Computed values

OFR2 gives SrPdSn3 (I4mm) a ΔH<sub>f</sub> of -0.59 eV/atom.
RPA@r2SCAN gives D022 NbAl3 (I4/mmm) a ΔH<sub>f</sub> of -0.46 eV/atom.
DFT-PBEsol gives NaCaSbCl6 (P312) a ΔH<sub>f</sub> of -1.62 eV/atom.
DFT-PBEsol gives Al<sub>3</sub>Ga<sub>3</sub>TlSb<sub>7</sub> (R3m) a ΔH<sub>f</sub> of -0.05 eV/atom.
DFT-r2SCAN gives HgCu<sub>2</sub>GeTe<sub>4</sub> (Aem2) a ΔH<sub>f</sub> of -0.10 eV/atom.
DFT-r2SCAN gives Al<sub>3</sub>GaIn<sub>3</sub>P<sub>7</sub> (R3m) a ΔH<sub>f</sub> of -0.52 eV/atom.
MACE-MPA-0 (machine-learned potential) predicts that CrRh2 (Pnma) has a ΔH<sub>f</sub> of -0.08 eV/atom.
DFT-r2SCAN predicts that Li<sub>2</sub>TeCl<sub>6</sub> (P-31c) (remark: doubtful: it includes the strain energy of another functional's geometry) has a ΔH<sub>f</sub> of -1.31 eV/atom.
DFT-PBEsol predicts that Ba2CoLiN (P4/mmm) has a ΔH<sub>f</sub> of -0.27 eV/atom.
vdW-DF2 gives AlAuSe<sub>2</sub> (R-3m) a ΔH<sub>f</sub> of -0.59 eV/atom.
DFT-r2SCAN gives LuScLa<sub>2</sub>O<sub>6</sub> (Pm) (remark: doubtful: it includes the strain energy of another functional's geometry) a ΔH<sub>f</sub> of -3.75 eV/atom.
RPA@r2SCAN predicts that sulfurous anhydride (SO<sub>2</sub>) (P4<sub>2</sub>/mnm) has a ΔH<sub>f</sub> of 0.22 eV/atom.
DFT-r2SCAN gives Ga<sub>4</sub>As<sub>3</sub>Bi (Amm2) (Imm2-type ordering) a ΔH<sub>f</sub> of -0.29 eV/atom.
DFT-HSE06 predicts that AgBGeSe4 (I-4) has a ΔH<sub>f</sub> of -0.25 eV/atom.
DFT-r2SCAN predicts that Zn<sub>2</sub>HgMgS<sub>3</sub>Se (Cm) has a ΔH<sub>f</sub> of -0.92 eV/atom.
PET-OMat-S (machine-learned potential) gives Al<sub>2</sub>ZnNi<sub>3</sub> (P4/mmm) a ΔH<sub>f</sub> of -0.52 eV/atom.
DFT-PBEsol gives HgLiRbKF<sub>6</sub> (P4/nmm) a ΔH<sub>f</sub> of -2.18 eV/atom.
Experiment gives PuCl3 (P63/m) a formation enthalpy of -230.1 kcal/mol (298 K). DFT-r2SCAN gives plutonium(III) chloride (PuCl<sub>3</sub>) (P6<sub>3</sub>/mmc) a ΔH<sub>f</sub> of -2.34 eV/atom.
LDA+SOC predicts that Be<sub>2</sub>GeSiAs<sub>4</sub> (I-4) (remark: doubtful: it includes the strain energy of another functional's geometry) has a ΔH<sub>f</sub> of -0.18 eV/atom.
HSE06+D3(BJ) predicts that vacancy-ordered double perovskite rubidium hexabromopalladate(IV) has a ΔH<sub>f</sub> of -1.31 eV/atom.
RPA@PBEsol gives Ni2PtAl3 (P3m1) (remark: doubtful: it includes the strain energy of another functional's geometry) a ΔH<sub>f</sub> of -0.36 eV/atom.
In the lab, MgV2O6 (C2/m) shows a formation enthalpy of -2200 kJ/mol (298 K, Kubaschewski's thermochemical tables). RPA@r2SCAN predicts that magnesium metavanadate (MgV<sub>2</sub>O<sub>6</sub>) (P-31m) has a ΔH<sub>f</sub> of -2.42 eV/atom.
When LaSb2 (Cmce) is measured, the formation enthalpy is -276 kJ/mol (300 K, direct-reaction isoperibol calorimetry). DFT-HSE06 predicts that LaSb2 (P4/nmm) (remark: doubtful: it includes the strain energy of another functional's geometry) has a ΔH<sub>f</sub> of -0.88 eV/atom.
DFT-HSE06 gives FeTeBr (R3m) (remark: not the ground state; doubtful: it includes the strain energy of another functional's geometry) a ΔH<sub>f</sub> of -0.20 eV/atom.
DFT (LDA) gives Pt5CuAl4 (P4/mmm) (remark: doubtful: it includes the strain energy of another functional's geometry) a ΔH<sub>f</sub> of -0.85 eV/atom.
r2SCAN+rVV10 gives Hf2TiSe4Te2 (Cm) (remark: doubtful: it includes the strain energy of another functional's geometry) a ΔH<sub>f</sub> of -1.28 eV/atom.
PET-MAD-S 1.6 (machine-learned potential) gives Sb2Au2Sn (P3m1) a ΔH<sub>f</sub> of 0.08 eV/atom.
MACE-MPA-0+D3(BJ) (machine-learned potential) gives SnZrO3 (P4mm) a ΔH<sub>f</sub> of -2.59 eV/atom.
vdW-DF-cx predicts that Al<sub>4</sub>Ag<sub>2</sub>PtRh (P4mm) (remark: doubtful: it includes the strain energy of another functional's geometry) has a ΔH<sub>f</sub> of -0.49 eV/atom.
r2SCAN-L predicts that SiCoGe (Pnma) (remark: doubtful: it includes the strain energy of another functional's geometry) has a ΔH<sub>f</sub> of 0.02 eV/atom.
optB88-vdW gives RuMo<sub>8</sub> (I4/mmm) (remark: doubtful: it includes the strain energy of another functional's geometry) a ΔH<sub>f</sub> of 0.07 eV/atom.
DFT-HSE06 predicts that CdCoLa<sub>2</sub>Mg (P4/mmm) (remark: doubtful: it includes the strain energy of another functional's geometry) has a ΔH<sub>f</sub> of -0.08 eV/atom.